Calculated properties

orthorhombic NiCu$_7$ (#65), at a pressure of 16 GPa | GGA-PBE | DOS near E$_F$ (about ±0.2 eV) 0.356 states/eV per atom
O6 Pb2 S1 Se1 (Pm) | revPBE (remark: doubtful: it includes the strain energy of another functional's geometry) | E$_{form}$ -0.97 eV atom⁻¹
ZrGeTe (P4/nmm), -2.4% uniaxial strain along [001] | PET-OMat-S+D3(BJ) (machine-learned potential) | E$_{strained}$ − E$_{unstrained}$ 5.802 meV/atom | uniaxial stress (tension positive) -3.713 GPa
tetragonal PbCaHf$_2$O$_6$ (#123) | GGA-PBEsol | E$_{form}$ -2.89 eV atom⁻¹
tetragonal LiZnPO$_4$ (#82), -1% [001] uniaxial strain | GGA-PBE | hole effective mass m$_h$* harmonically averaged over directions 2.829 m_e
HfZrGe2O8 (I-4m2), -1.5% biaxial strain in the (001) plane | WC | calculated energy gap 4.26 eV
trigonal ordered Si$_{0.5}$Ge$_{0.5}$ (#156), -1% [1$\bar{1}$00] uniaxial strain | GGA-PBE | cell parameter a 3.935 Å | lattice constant c 13.00 Å | mass density 3.814 g/cm^3 | mean nearest-neighbour distance 2.401 Å | shortest bond length from Si to its first coordination sphere 2.357 Å | longest center-to-vertex distance in the Si coordination polyhedron 2.444 Å
hexagonal SnO$_2$ (#180) | GGA-PBE | volume per atom 23.3 Å^3/atom [observed: SnO2 (P42/mnm): volume = 11.91 Å³/atom (diffraction)]
Al3B5N8 (Pmm2), at 4 GPa | HSE06@PBE | calculated energy gap 3.88 eV
trigonal BaAlGeH (#156) | GGA-PBEsol | volume per atom 20.6 Å^3/atom [observed: volume = 21.32 Å³/atom (300 K, diffraction)]
GeSi3O8 (C2/m) | PBE+D3(BJ) | calculated energy gap 3.90 eV
tetragonal CuZnVO$_4$ (#91) | r²SCAN | total magnetic moment per atom 0.15 μB/atom